Computed values

Formula  Symmetry  Case  Method  Average volume per atom [A^3/atom]  experiment
tetragonal Ca2BiTaO6  #123  -  DFT-PBE  15  -
tetragonal ordered SrTi0.5Zr0.5O3  #123  at 1.5 GPa  rigid-ion Morse (force field)  13  -
trigonal lanthanum lutetium oxide (LaLuO3)  #156  at 8 GPa  DFT-PBE  14  -
wurtzite cadmium(II) telluride  -  -  Stillinger-Weber (force field)  34  CdTe (F-43m): volume 34.01 Å³/atom (diffraction)
tetragonal lanthanum aluminum germanide (LaAlGe)  #109  -  PET-OMat-S (machine-learned potential)  24  volume 23.23 Å³/atom (diffraction)
ZrHf3C4  R-3m  -  PET-MAD-S 1.6 (machine-learned potential)  13  -
tetragonal TlAlH4  #140  -  DFT-PBE  12  -
hexagonal HfMn2  #194  biaxial ε_∥ = -1%, (11-20) plane  PET-MAD-S 1.6 (machine-learned potential)  14  unstrained HfMn2 (P63/mmc): volume 14.79 Å³/atom (diffraction)
cubic KW2O4  #227  at 3 GPa  DFT-PBEsol  14  -
orthorhombic yttrium orthoniobate (YNbO4)  #65  at 7.5 GPa  MACE-MPA-0 (machine-learned potential)  13  YNbO4 (C2/c) at ambient pressure: volume 12.22 Å³/atom (diffraction)
trigonal ordered HgS0.5Se0.25Te0.25  #156  -  PET-OMat-S (machine-learned potential)  30  -
Ir3Co7  P3m1  at 5 GPa  DFT-r2SCAN  12  -